| formula | symmetry | method | result | experiment |
|---|---|---|---|---|
| CuTl$_4$Te$_3$ | I4/mcm | r2SCAN+rVV10 | atomic volume 29 Å³ per atom | - |
| LiAlO2 | Pmmn | r2SCAN meta-GGA | formation energy -2.9 eV/atom | LiAlO2 (P41212): formation enthalpy = -1190 kJ/mol (298 K, Kubaschewski's thermochemical tables) |